PET-OMat-S (machine-learned potential) gives CsCl-type AlRu (remark: without LO-TO splitting) a highest Γ-point phonon frequency of 305 cm-1.
Stillinger-Weber (force field) predicts that wurtzite ZnS in P6_3mc has a modulus of rigidity (Hill average) of 22.25 GPa, a Young's modulus (Voigt–Reuss–Hill average) of 61.06 GPa, a C11 of 111.1 GPa, a C12 of 64.84 GPa, a C13 of 63.22 GPa and a C33 of 111.7 GPa. When it is measured, the shear modulus is 33.3 GPa (single crystal), the Young's modulus is 87.3 GPa (single crystal), the C11 is 131.2 GPa, the C12 is 59 GPa (single crystal, ultrasonic), the C13 is 50.9 GPa and the C33 is 140 GPa (single crystal, ultrasonic).
DFT-r2SCAN gives AuRu in P-6m2 a lowest zone-center optical phonon frequency (negative if imaginary) of 95.13 cm-1.
MACE-MPA-0 (machine-learned potential) gives Al2MoV3N2 in P3m1 a mean atomic volume of 11.9 Å3/atom.
DFT-PBEsol gives cristobalite-type BPO4 in I-4 (at 3 GPa) a lowest zone-center optical phonon frequency (negative if imaginary) of 241.4 cm-1, an orientation-averaged phonon thermal conductivity at 300 K of 55.18 W/(m K), a κph(300 K) perpendicular to the c axis of 56.80 W/(m K) and an average κL at 300 K (isotopically pure) of 55.46 W/(m K).
DFT-PBEsol gives Al in Fm-3m (pressure: 20 GPa) a ρ(300 K) of 1.2 μΩ cm. Experiment gives Al (fcc, Fm-3m) at ambient pressure a resistivity of 2.66 μΩ cm (300 K, eddy current conductivity).
PET-MAD-S 1.6 (machine-learned potential) gives zinc-blende AlAs (+1.6% (111) biaxial strain) an orientation-averaged phonon thermal conductivity at 300 K of 85.35 W/(m K), a κph(300 K) perpendicular to the c axis of 84.83 W/(m K), a c-axis lattice thermal conductivity at 300 K of 86.40 W/(m K) and an average κL at 300 K (isotopically pure) of 85.35 W/(m K). Measurements on unstrained AlAs (F-43m) find a thermal conductivity of 98 W/(m K) (300 K) and a thermal conductivity of 0.91 W/(cm K). Measurements on unstrained AlAs (zincblende, F-43m) find a thermal conductivity of 0.8 W/(cm K).
DFT-PBEsol gives Be in P6_3/mmc a lattice constant a of 2.261 Å, a length of lattice vector c of 3.551 Å, a D_calc of 1.903 g/cm^3 and an average nearest-neighbor distance ⟨dNN⟩ of 2.204 Å. As measured, Be (P63/mmc) has a = 2.286, c = 3.584 Å (293 K) and a density of 1850 kg/m³ (at STP).
GLLB-SC predicts that GaAl3N4 in I-42m (-4.5% biaxial strain in the (100) plane) (remark: doubtful) has an effective mass of electrons of 0.42 m_e.
MEAM (force field) predicts that α-Ti in P6_3/mmc (remark: without LO-TO splitting) has a highest Γ-point phonon frequency of 257 cm-1.
DFT-PBEsol gives Al2CGe in P6_3/mmc (remark: doubtful) a 300 K lattice-scattering resistivity in the basal plane of 22.94 μΩ cm, an e-ph resistivity at 300 K (I ∥ c) of 1168 μΩ cm, an electron-phonon coupling constant λ of 1.565 and an electron mean free path (EMFP) at 300 K of 5.235 nm.
SevenNet-0 (machine-learned potential) predicts that zinc-blende GaN in F-43m has a hardness (Vickers, empirical estimate) of 12.84 GPa, a vL (polycrystal) of 7.081 km s⁻¹, a polycrystalline transverse sound velocity of 3.790 km s⁻¹ and a Debye temperature from elastic constants of 554.5 K. As measured, GaN (F-43m) has a Knoop hardness of 1830 kgf/mm² (zincblende). As measured, GaN (P63mc) has a longitudinal speed of sound of 7.799 km/s (single crystal, average of measured single-crystal elastic constants), a transverse speed of sound of 4.444 km/s (single crystal, average of measured single-crystal elastic constants) and a Debye temperature of 592 K (calorimetric, T→0 limit from published cryogenic heat capacities).
DFT-PBEsol gives MoHfSi in P3m1 a B0 of 156 GPa.
r²SCAN+SOC predicts that TaSiC2 in P-6m2 (remark: doubtful) has a mean Fermi velocity ⟨vF⟩ of 5.566 10⁵ m/s.
r²SCAN+SOC predicts that SnInAuPd2 in P3m1 (remark: doubtful: it includes the strain energy of another functional's geometry) has a formation energy of -0.41 eV/atom.
DFT-PBEsol gives Al4P3N in P-43m a mean atomic volume of 17.4 Å3/atom.
DFT-r2SCAN predicts that Al2AsP in R-3m has an electronic DOS in a window of about ±0.2 eV centered on the Fermi energy of 0.274 states/eV per atom and a mean Fermi velocity ⟨vF⟩ of 7.145 10⁵ m/s.
DFT-PBEsol gives VNb2CN2 in P-6m2 a ρλ along the c-axis of 57.97 10⁻¹⁶ Ω m², a νH of 0.245, a vL (polycrystal) of 8.740 km s⁻¹, a polycrystalline transverse sound velocity of 5.080 km s⁻¹ and a Debye temperature from elastic constants of 775.7 K.
HSE06@PBE gives wurtzite AlN in P63mc (-0.75% biaxial strain in the (0001) plane) a calculated VBM–CBM gap of 5.70 eV. As measured, unstrained AlN (2H, P63mc) has a band gap of 6.2 eV (300 K).
PBE+D3(BJ) gives alpha-quartz SiO2 in P3_121 (-1% (0001) biaxial strain) an effective mass of electrons of 0.50 m_e. In the lab, SiO2 (amorphous) shows an electron mass of 0.5 m_e (film, tunnelling effective mass, thermally grown thin oxide, Fowler-Nordheim tunnelling).
PET-MAD-S 1.6 (machine-learned potential) predicts that Cu3Ir in Pm-3m has a mean atomic volume of 12.2 Å3/atom.
PET-OMat-S (machine-learned potential) predicts that VTiSi4 in F222 has a modulus of rigidity (Hill average) of 119.8 GPa, a Young's modulus (Voigt–Reuss–Hill average) of 286.5 GPa, a νH of 0.196, a vL (polycrystal) of 8.545 km s⁻¹, a polycrystalline transverse sound velocity of 5.253 km s⁻¹ and a Debye temperature from elastic constants of 725.5 K.
PW91 gives Ti2HfCN2 in P-3m1 a mean atomic volume of 10.6 Å3/atom.
DFT-PBE gives NiTi in P4/nmm an electronic DOS in a window of about ±0.2 eV centered on the Fermi energy of 1.230 states/eV per atom and a mean Fermi velocity ⟨vF⟩ of 2.171 10⁵ m/s.
WC gives zinc-blende CdTe in F-43m (-2.4% biaxial strain in the (001) plane) an effective mass of electrons of 0.05 m_e. Experiment gives unstrained CdTe (zincblende, F-43m) an electron mass of 0.096 m_e (298 K).
DFT-r2SCAN gives nitratine (NaNO3) (pressure: 2.5 GPa) an effective mass of electrons of 2.74 m_e.
DFT-r2SCAN predicts that AuLiGe in P6_3/mmc (remark: without LO-TO splitting) has a highest Γ-point phonon frequency of 331 cm-1.
optB88-vdW predicts that AlRuWTi in F-43m has a formation energy of -0.17 eV/atom.
DFT-r2SCAN predicts that ZrVB2 in P4/mmm has a lowest zone-center optical phonon frequency (negative if imaginary) of 207.8 cm-1, a 300 K lattice-scattering resistivity in the basal plane of 10.92 μΩ cm, an e-ph resistivity at 300 K (I ∥ c) of 11.15 μΩ cm, an electron-phonon coupling constant λ of 0.391 and an electron mean free path (EMFP) at 300 K of 9.061 nm.
DFT-r2SCAN predicts that rock-salt PbSe has a mean atomic volume of 29.5 Å3/atom. In the lab, it shows a volume of 28.45 Å³/atom (120 K, diffraction).
DFT-PBEsol predicts that fcc Pd has an electronic DOS in a window of about ±0.2 eV centered on the Fermi energy of 2.120 states/eV per atom, a mean Fermi velocity ⟨vF⟩ of 2.958 10⁵ m/s, a modulus of rigidity (Hill average) of 53.21 GPa, a Young's modulus (Voigt–Reuss–Hill average) of 146.8 GPa, a C11 of 245.6 GPa and a C12 of 182.9 GPa. Experiment gives it a shear modulus of 44.1 GPa (polycrystal, 293 K), a Young's modulus of 112 GPa, a C11 of 222.13 GPa (single crystal, 293 K, ultrasonic) and a C12 of 176 GPa (cubic, single crystal, 298 K, adiabatic).
DFT-PBEsol gives osbornite (TiN) (+0.8% [111] uniaxial strain) a lowest zone-center optical phonon frequency (negative if imaginary) of 529.6 cm-1, a 300 K lattice-scattering resistivity in the basal plane of 14.40 μΩ cm, an e-ph resistivity at 300 K (I ∥ c) of 14.74 μΩ cm, an electron-phonon coupling constant λ of 0.679 and an electron mean free path (EMFP) at 300 K of 4.263 nm. In experiments on unstrained TiN (Fm-3m), the resistivity is 22 μΩ cm (298 K). In experiments on unstrained TiN (face-centred cubic, Fm-3m), the resistivity is 25 μΩ cm (298 K).